Simulation summary

Formula; Symmetry; System; measured; Functional; Remark; Result
BaMgCuSe3; Cmcm; S-on-Se substitution (4-fold site), 1 out of 18; -; optB88-vdW; -; density of states within about 0.4 eV of the Fermi level 0.655 states/eV per atom
Hf3CoGe2(0 0 1); Pnma; film 15.4 angstroms in thickness; -; DFT (r2SCAN); -; work function 4.24 eV
Ba3Sr3TiO8; C2/m; -; -; SevenNet-l3i5+D3(BJ) (machine-learned potential); -; formation energy -2.76 eV per atom
MnFe7; I4/mmm; -; -; MACE-MPA-0 (machine-learned potential); without LO-TO splitting; highest zone-center phonon frequency 234 cm⁻¹
hexagonal lanthanum(III) oxide; P-3m1; Pb-on-La substitution, 1 out of 18; undoped La2O3 (P-3m1): band gap = 5.5 eV (optical edge); DFT-PBEsol; -; "calculated widest gap near the Fermi level 2.958 eV; calculated gap between filled and empty levels 0.184 eV"
LaAg3Zn2; P6/mmm; neutral La vacancy defect, supercell of 36 atoms; -; r²SCAN+SOC; -; density of states within about 0.4 eV of the Fermi level 0.511 states/eV per atom
V4Mo3; R-3m; Mn-on-vanadium substitution (site 1 of 2), 1 out of 16; -; DFT-PBEsol; -; density of states within about 0.4 eV of the Fermi level 0.798 states/eV per atom
MgZn3S2Te2; P3m1; neutral Te vacancy defect (site 2 of 4), vs. pure elements, 48 atoms/cell; -; DFT (r2SCAN); -; formation energy 2.65 eV